First-principles data

formula & space group & case & theory & remark & calculated bandgap [eV] & measured \\
\hline
Al1 Ga1 N2 & Pmn21, orthorhombic & - & HSE06@PBE & - & 4.04 & - \\
Al2 S1 Se1 & R3m, rhombohedral & two-dimensional (2D) nanosheet, 1L & DFT (LDA) & - & 1.99 & - \\
Ga1 In1 Se1 Te1 & P3m1, trigonal & two-dimensional (2D) nanosheet, thickness of 4 layers & r2SCAN+D3(BJ) & - & 0.58 & - \\
Cr1 W4 & R-3m, rhombohedral & (0001)-oriented surface, 9.0 Å thick layer & DFT-PBE & - & 0.00 & - \\
rutile hafnium oxide & P42/mnm, tetragonal & - & DFT-PBE & - & 4.02 & HfO2 (phase not stated): band gap 5.93 eV \\
Ag1 Li1 Te1 & F-43m, cubic & (1 1 0)-oriented surface, 9.2 Å thick layer & PBE+D3(BJ) & - & 1.21 & - \\
wurtzite BP & P63mc & (10-10) surface, 8.3 Å film & PBE+D4 & - & 0.77 & bulk BP (phase not stated): band gap 2.1 eV (approximate value) \\
As2 Ga2 In1 P1 & Imm2, orthorhombic & - & DFT-HSE06 & - & 1.09 & - \\
As1 Ga4 In6 P6 Sb3 & Pm, monoclinic & - & DFT-PBEsol & - & 0.00 & - \\
Ga1 In2 N4 Sc1 & R-3m, rhombohedral & (11-20)-oriented surface, 6.4 Å thick layer & DFT-r2SCAN & - & 0.00 & - \\
In3Al2As5 & Imm2 & - & HSE06@PBE & - & 1.08 & - \\
Ge1 Hf1 O8 Si2 & I-4m2, tetragonal & - & HSE06@PBE & - & 2.85 & - \\
YMn6Sn4Ge2 & P6/mmm & - & DFT-r2SCAN & - & 0.00 & - \\
SnSi3O8 & P2 & - & DFT-HSE06 & - & 5.67 & - \\
As1 Ga4 P1 Sb2 & Cm, monoclinic & (0 1 0)-oriented surface, 10.3 Å thick layer & HSE06@PBE & - & 1.19 & - \\
Bi3 Sb1 Te6 & Cm, monoclinic & - & DFT-HSE06 & - & 0.44 & - \\
Al1 As1 Ga1 Sb1 & P3m1, trigonal & (11-20)-oriented surface, 4.2 Å thick layer & DFT-HSE06 & - & 2.30 & - \\
alpha-alumina & - & (0001)-oriented surface, 8.7 Å thick layer & DFT (LDA) & - & 4.94 & bulk Al2O3 (hR10, R-3c): band gap 8.7 eV (ceramic, >99% purity) \\
zinc-blende aluminum antimonide & - & (1 1 0)-oriented surface, 13.1 Å thick layer & HSE06@PBE & - & 1.17 & bulk AlSb (F-43m): band gap 1.6 eV \\
barium zirconium sulfide & P3m1, trigonal & (11-20)-oriented surface, 8.9 Å thick layer & HSE06@PBE & - & 2.69 & bulk BaZrS3 (distorted perovskite, Pnma): band gap 1.83 eV (powder, diffuse reflectance and transmittance) \\
antifluorite lithium selenide & Fm-3m, cubic & - & HSE06@PBE & - & 3.78 & - \\
CaF2 & - & (010) film, about 7 Å thick & DFT-PBEsol & - & 6.64 & - \\
La2 Lu1 O6 Y1 & Pm, monoclinic & - & DFT-HSE06 & - & 5.53 & - \\
Fe3 Mn1 & Cmmm, orthorhombic & (0 1 0)-oriented surface, 5.9 Å thick layer & DFT-PBEsol & doubtful & 0.00 & - \\
Hf2 S6 Zr1 & - & two-dimensional (2D) nanosheet & optB88-vdW & - & 1.27 & - \\
rutile tin dioxide & P42/mnm, tetragonal & (0 0 1)-oriented surface, 8.0 Å thick layer & revPBE & - & 0.50 & bulk SnO2 (rutile, P42/mnm): band gap 3.5 eV \\
scandium(III) telluride & R-3m, rhombohedral & two-dimensional (2D) nanosheet, thickness of 3 layers & LAK & - & 0.65 & - \\
Al1 C2 V1 & P63mc, hexagonal & (10-10)-oriented surface, 14.2 Å thick layer & DFT-HSE06 & doubtful: the step to a band edge, which was taken from another method's bands, may not hold here & 0.40 & - \\
Ba1 Hg1 & R-3m, rhombohedral & - & DFT (LDA) & - & 0.00 & Ba1 Hg1 (CsCl type, Pm-3m): band gap 0 eV (a metal, no gap) \\
beta-iron monoboride & - & (0 1 0)-oriented surface, 8.8 Å thick layer & DFT-r2SCAN & - & 0.00 & bulk FeB (Pnma): band gap 0 eV (a metal, no gap) \\
Co1 O1 S1 & P3m1, trigonal & two-dimensional (2D) nanosheet, 1L & DFT-PBEsol & - & 0.00 & - \\
Al1 Ga1 O3 & R-3, rhombohedral & (11-20)-oriented surface, 4.9 Å thick layer & HSE06@PBE & - & 3.62 & Al1 Ga1 O3 (alloy, R-3c): band gap 6.45 eV (film, XPS energy-loss onset) \\